vdW-DF3-opt2 run on Mn₃B₄ [Immm] finished: net moment = 0.29 μB per atom
r2SCANh run on KGaSnSe₄ [I222] finished: computed band gap = 2.75 eV [experiment: KGaSnSe4 (β, monoclinic): band gap = 1.73 eV (composition K0.996Ga1.038Sn0.963Se4)]
evGW0 run on CaZn₂P₂ [P3̄m1], on the r2SCAN structure finished: computed band gap = 1.89 eV
BLYP run on delafossite copper(I) gallium oxide [R3̄m] (remark: the highest of several in any direction) finished: LO phonon at Γ = 682 cm⁻¹
vdW-DF2 run on hcp elemental erbium finished: lattice constant a = 3.623 Å, lattice constant c = 5.634 Å [experiment: a = 3.559, c = 5.585 Å (hcp, 297 K)]
HSE06 with spin-orbit coupling run on In₆S₇ (hexaindium heptasulfide) [P2₁/m], on the r2SCAN structure finished: computed least direct gap = 0.81 eV [experiment: band gap = 0.64 eV (single crystal, electrical conductivity and Hall coefficient against temperature)]
optB86b-vdW run on Ni3Ti-type HfPd₃ finished: lattice constant a = 5.618 Å, lattice constant c = 9.217 Å [experiment: a = 5.593, c = 9.193 Å (D0_24)]
RPBE run on C15 HfZn₂ finished: spin moment of Hf = 0.50 μB